At the PBEsol level, iron boride (FeB) in No. 62 shows a density of 7.156 g/cm³, a mean distance to the nearest neighbour of 1.955 Å, a lattice constant a of 5.319 Å, a lattice constant b of 2.939 Å, a lattice constant c of 3.958 Å and a mean distance from the Fe site to its 7 nearest neighbours of 2.120 Å. In experiments on it, the density is 6.73 g/cm³ (orthorhombic, theoretical density) and a = 5.501, b = 2.948, c = 4.06 Å (powder X-ray diffraction, on the paper's own axes).
According to PBEsol, Fe2S3 in P-31c has a density of 5.059 g/cm³, a mean distance to the nearest neighbour of 2.178 Å, a lattice constant a of 5.672 Å, a lattice constant c of 9.797 Å and a shortest distance from Fe to another atom of 2.163 Å. In the lab, Fe2S3 (phase not stated) shows a density of 4.3 g/cm³ (given as specific gravity).
At the r2SCAN level, CsGeSbCl6 in No. 149 shows a density of 2.780 g/cm³, a mean distance to the nearest neighbour of 2.760 Å, a lattice constant a of 6.908 Å, a lattice constant c of 7.805 Å and a mean distance from the Cl site to its 2 nearest neighbours of 2.673 Å.
According to PBEsol, sodium rhenium fluoride (NaReF6) in No. 166 has a density of 4.844 g/cm³, a mean distance to the nearest neighbour of 1.987 Å, a lattice constant a of 7.255 Å, a lattice constant c of 7.291 Å and a mean distance from the Na site to its 12 nearest neighbours of 2.811 Å.